Within GGA-PBEsol, D019 Ir3Mo is found to have a phonon-limited basal-plane resistivity at 300 K of 13.72 μΩ cm, a c-axis ρ_e-ph at 300 K of 13.57 μΩ cm, an EPC constant λ of 0.365 and a conduction-electron mean free path at 300 K of 7.774 nm.
Within BLYP, BaAlGeH (P3m1) (+2% biaxial strain in the (0001) plane) is found to have a direction-averaged hole mass m_h (harmonic mean) of 0.205 m_e, a strain energy E_s of 6.145 meV atom⁻¹ and a direction-averaged in-plane stress σ_ip (positive for tension) of 2.036 GPa.
Within PET-OMAD-S (machine-learned potential), MgZnSe2 (P3m1) is found to have an elastic modulus C44 of 14.33 GPa, an isotropic Poisson ratio (VRH) of 0.350, a speed of sound (longitudinal, polycrystalline) of 4.256 km s⁻¹, a polycrystalline transverse sound velocity of 2.043 km s⁻¹ and a Θ_D (elastic) of 236.3 K.
Measurements on LiH (Fm-3m) find a shear modulus of 36 GPa (isotropic average of measured elastic constants), a Young's modulus of 77.6 GPa (polycrystal, 298 K, 7Li isotope, ultrasound), a C11 of 66.33 GPa (single crystal, 298 K, natural Li isotopes, adiabatic), a C12 of 14.93 GPa (single crystal, 298 K, 7Li isotope, adiabatic) and a C44 of 46.37 GPa (single crystal, 298 K, 7Li isotope, adiabatic). LiH (Fm-3m) was studied in GGA-PBE, where its arithmetic mean of the Voigt and Reuss shear moduli equals 43.01 GPa, its E_VRH equals 92.57 GPa, its elastic modulus C11 equals 84.18 GPa, its elastic modulus C12 equals 12.52 GPa and its elastic modulus C44 equals 48.58 GPa.
Within GGA-PBEsol, PbSiGe2 (P-4m2) (on the lattice of SnSiGe2) is found to have a ⟨d_NN⟩ of 2.468 angstrom and an average distance from the Pb site to its 4 nearest neighbors of 2.637 angstrom.
Within DFT-LDA, CsCl-type LaCd (Pm-3m) is found to have a mean density of states in a window of roughly ±0.2 eV centred on E_F of 1.250 states/eV per atom, a Fermi-surface average of v_F of 3.504 10⁵ m/s, an arithmetic mean of the Voigt and Reuss shear moduli of 17.91 GPa, an E_VRH of 48.52 GPa, an elastic modulus C11 of 63.05 GPa and an elastic modulus C12 of 51.98 GPa.
Experimentally, CoSe2 (Pa-3) has a Debye temperature of 345 K (calorimetric, low-temperature specific heat). Within GGA-PBEsol, cubic CoSe2 (Pa-3) is found to have an isotropic Poisson ratio (VRH) of 0.240, a speed of sound (longitudinal, polycrystalline) of 5.579 km s⁻¹, a polycrystalline transverse sound velocity of 3.261 km s⁻¹ and a Θ_D (elastic) of 430.0 K.
Experimentally, VNb (alloy, Im-3m) has a bulk modulus of 153.8 GPa (from elastic constants measured by in-situ neutron diffraction). VNb (Pm-3m) was studied in GGA-PBEsol, where its bulk modulus B_0 equals 185 GPa.
As measured, BPO4 (H0_7, I-4) at ambient pressure has a = 4.341, c = 6.653 Å. As measured, BPO4 (I-4) at ambient pressure has a density of 2.81 g/cm³. cristobalite-type boron phosphate (I-4) (8 GPa) was studied in GGA-PBEsol, where its lattice parameter a equals 4.122 angstrom, its c lattice constant equals 6.651 angstrom, its theoretical density equals 3.108 g/cm3, its ⟨d_NN⟩ equals 1.470 angstrom, its shortest O nearest-neighbour distance equals 1.457 angstrom and its distance from oxygen to the furthest atom in its first coordination sphere equals 1.535 angstrom.
antifluorite dipotassium oxide was studied in GLLB-SC, where its calculated energy gap equals 5.9 eV.
Experimentally, unstrained Ag (Fm-3m) has a plasma energy of 8.81 eV, a plasma energy of 9.1 eV (300 K, infrared Drude fit) and a plasma energy of 9.2 eV (optical constants). Within PBE+D3(BJ), elemental silver (-2% (001) biaxial strain) is found to have a mean density of states in a window of roughly ±0.2 eV centred on E_F of 0.262 states/eV per atom, a Fermi-surface average of v_F of 14.22 10⁵ m/s, an unscreened plasma energy averaged over polarisation directions of 9.242 eV, an ab-plane unscreened plasma frequency of 9.239 eV, an intraband plasma energy for polarisation parallel to the c axis of 9.250 eV and a ⟨ρλ⟩ (orientational average) of 8.378 10⁻¹⁶ Ω m².
rutile stannic oxide (P42/mnm) (-1.5% (001) biaxial strain) was studied in GGA-PBE, where its direction-averaged hole mass m_h (harmonic mean) equals 1.458 m_e.